Be₄S₇Te (F4̄3m) by MACE-MPA-0 (machine-learned potential) => aggregate compressional wave velocity VP 5.394 km/s, transverse elastic wave velocity in the polycrystal 2.922 km/s, elastic Debye temperature θD 356.6 K
Cu₂LuTl (Fm3̄m) by PET-OMAD-S (machine-learned potential) => aggregate compressional wave velocity VP 3.283 km/s, transverse elastic wave velocity in the polycrystal 1.593 km/s, elastic Debye temperature θD 206.0 K
NaCl-type GaN by GFN1-xTB (tight binding) => aggregate compressional wave velocity VP 5.671 km/s, transverse elastic wave velocity in the polycrystal 3.229 km/s, elastic Debye temperature θD 480.2 K [expt.: GaN (P63mc): longitudinal speed of sound 7.8 km/s (from the single-crystal elastic constants), transverse speed of sound 4.44 km/s (from the single-crystal elastic constants), Debye temperature 600 K (298 K)]
β-HgS, at the lattice parameters of CdS by PET-OMat-S+D3(BJ) (machine-learned potential) => aggregate compressional wave velocity VP 3.241 km/s, transverse elastic wave velocity in the polycrystal 1.404 km/s, elastic Debye temperature θD 161.1 K [expt.: unstrained HgS (cinnabar, P3121): longitudinal speed of sound 2.4 km/s, transverse speed of sound 1.27 km/s; unstrained HgS (phase not stated): Debye temperature 152 K (calorimetric, extrapolated to 0 K)]